Within HSE06, AcSiBO₅ (space group P3₁21) is found to have a theoretical band gap of 6.96 eV.
Ni6AlAs (space group P4/mmm) was studied in r2SCAN, where its plasma frequency equals 2.23 eV, its rms Fermi velocity equals 1.98 ×10⁵ m/s, its resistivity times mean free path equals 22.6 ×10⁻¹⁶ Ω m², its lowest plasma frequency equals 2.20 eV, its highest plasma frequency equals 2.25 eV and its resistivity times mean free path along best axis equals 22.2 ×10⁻¹⁶ Ω m².
Within r²SCAN+rVV10, Ba8Bi5S (space group I-4) is found to have a nearest neighbours (Ba–S) of 3.31 Å and a nearest neighbours (Ba–Bi) of 3.48 Å.
monoclinic La₂SiO₅ was studied in r²SCAN with spin–orbit coupling, where its valence spin splitting equals 0.00 meV, its valence spin splitting coefficient α equals 0.00 eV Å, its conduction spin splitting equals 0.00 meV and its conduction spin splitting coefficient α equals 0.00 eV Å.
Within r2SCAN, Mg₂ZrPd₈ (space group C2/m) is found to have a resistivity times mean free path along worst axis of 21.5 ×10⁻¹⁶ Ω m².
AsP₃ (space group Cm) was studied in r²SCAN+rVV10, where its hydrostatic bulk modulus equals 25.3 GPa.
Within r2SCAN, V4Mo3Ir (space group P4/mmm) is found to have a permittivity at 633 nm (ε1) of -1.0 and a permittivity at 633 nm (ε2) of 32.
ScMgZrAg (space group P4mm) was studied in r2SCAN, where its resistivity times mean free path along worst axis equals 24.1 ×10⁻¹⁶ Ω m².
Tl₂UCl₅F (space group Cm) was studied in r²SCAN+rVV10, where its magnetisation equals 0.092 T.
RbK₂Mn₂F₇ (space group I4/mmm) was studied in r²SCAN+U, where its electrons per atom (filled shells, F 2p) equals 5.8 and its band centre from the valence band top (filled shells, F 2p) equals -3.95 eV.
C3H11NO7P2Zn (space group P-1) was studied in r²SCAN+rVV10, where its elastic constant (C44) equals 11.0 GPa, its elastic constant (C55) equals 11.9 GPa, its elastic constant (C66) equals 14.9 GPa, its elastic constant (C14) equals 1.4 GPa, its elastic constant (C15) equals -0.5 GPa and its elastic constant (C16) equals -10.0 GPa.
In experiments on Bi2TeSe2 (alloy, R-3m), the band gap is 0.25 eV (ARPES at 10-80 K). tetradymite-type Bi₂TeSe₂ was studied in HSE06, where its theoretical band gap equals 1.20 eV.
Pd6Pt5Cu (space group Cmmm) was studied in r2SCAN, where its states at Fermi level with spin-orbit coupling equals 1.48 per eV per atom.
Within r2SCAN, BaCo₆As₄ (space group I4/mmm) is found to have a volume of 15.6 Å³/atom.
CaBi2GaO6 (space group R3) was studied in r2SCAN, where its electron mass (in the ab plane) equals 1.7 m_e and its electron mass (along c) equals 2.0 m_e.
Within r²SCAN+rVV10, C₈H₁₄CdO₁₂ (space group P1̄) is found to have an electron mass (at 5° from a) of 4.2 m_e, an electron mass (at 7° from b) of 5.7 m_e and an electron mass (at 4° from the normal to the ab plane) of 36 m_e.
Nb2FeSi3 (space group P63/mmc) was studied in r2SCAN, where its volume equals 13.1 Å³/atom.
La₄CBiSb (space group Cmcm) was studied in r²SCAN+rVV10, where its mean Bader basin volume (La) equals 25.5 Å³, its mean Bader basin volume (C) equals 17.3 Å³, its mean Bader basin volume (Bi) equals 48.9 Å³ and its mean Bader basin volume (Sb) equals 48.0 Å³.
Within r2SCAN, LaNi4Zn (space group P-6m2) is found to have a quadrupole coupling size (Zn) of 24.2 MHz and a highest NQR line (Zn) of 7.26 MHz.
K₃Pt₂S₄ (space group Cmcm) was studied in r²SCAN+rVV10, where its field gradient Vzz (S) equals -6.71 ×10²¹ V/m², its field gradient's asymmetry (S) equals 0.72, its quadrupole coupling size (S) equals 11.3 MHz and its highest NQR line (S) equals 6.11 MHz.
RbYb(SO4)2 (space group P2/c) was studied in r2SCAN, where its site moments (Yb) equals 0.92 μB.
Within r2SCAN, V₇Mo₃Cr₂ (space group I4/mmm) is found to have a mean Bader charge (V) of 0.47 e, a mean Bader charge (Mo) of -0.91 e and a mean Bader charge (Cr) of -0.29 e.
Within r2SCAN, Tl₂F₅ (space group C2/c) is found to have a states at the Fermi level per eV per atom of its element (Tl 6s) of 0.31, a states at the Fermi level per eV per atom of its element (Tl 6p) of 0.037 and a states at the Fermi level per eV per atom of its element (F 2p) of 0.079.
Within r²SCAN+U, Cd₂Mn(PO₄)₂ (space group P1̄) is found to have a site moments (Mn) of 4.22 μB.
Within r2SCAN, Ba2Pd4Sb3P (space group P-4m2) is found to have a unscreened plasma energy of free electrons of 3.97 eV, a least unscreened plasma energy over polarisations of 1.64 eV, a lowest plasmon of 12.15 eV, a plasmonic quality −ε1/ε2 at 633 nm of 0.66, a sunlight absorbed by an opaque piece of 42 % and a daylight through a 10 nm film of 56 %.
Within r²SCAN+U, FeCr(PO₄)₂ (space group R3) is found to have a gap slope with pressure of 38.1 meV/GPa, a theoretical gap slope with log volume of -6.07 eV, a log moment slope with log volume of 0.15 and a hydrostatic bulk modulus of 159 GPa.
Within r²SCAN+rVV10, LiCuGeS3 (space group P21/m) is found to have an electron mass within layers of 0.30 m_e, an electron density of states mass of 1.0 m_e, an effective density of conduction states at 300 K of 2.6e+19 per cm³, a distance to the next conduction band of 0.35 eV, a hole mass of 1.3 m_e and a hole mass within layers of 0.86 m_e.
PtRh₃Se₈ (space group C2/m) was studied in r²SCAN+rVV10, where its states at the Fermi level equals 0.45 per eV per atom.
Within r2SCAN, UCuAsN (space group P4/nmm) is found to have a colour CIELAB (L*) of 77, a colour CIELAB (a*) of 3, a colour CIELAB (b*) of 8 and a colour CIELAB (C*) of 9.
FeGaV₃Se₈ (space group R3m) was studied in r2SCAN, where its elastic constant (C11) equals 116 GPa, its elastic constant (C12) equals 37.1 GPa, its elastic constant (C13) equals 26.7 GPa, its elastic constant (C33) equals 112 GPa, its elastic constant (C44) equals 25.7 GPa and its elastic constant (C14) equals 8.2 GPa.
K₂MoBr₆ (space group I4/m) was studied in r²SCAN+U+rVV10, where its mean Bader basin volume (K) equals 22.1 Å³, its mean Bader basin volume (Mo) equals 13.8 Å³ and its mean Bader basin volume (Br) equals 36.0 Å³.
KPr(SO4)2 (space group P-1) was studied in r2SCAN, where its bulk modulus equals 50 GPa.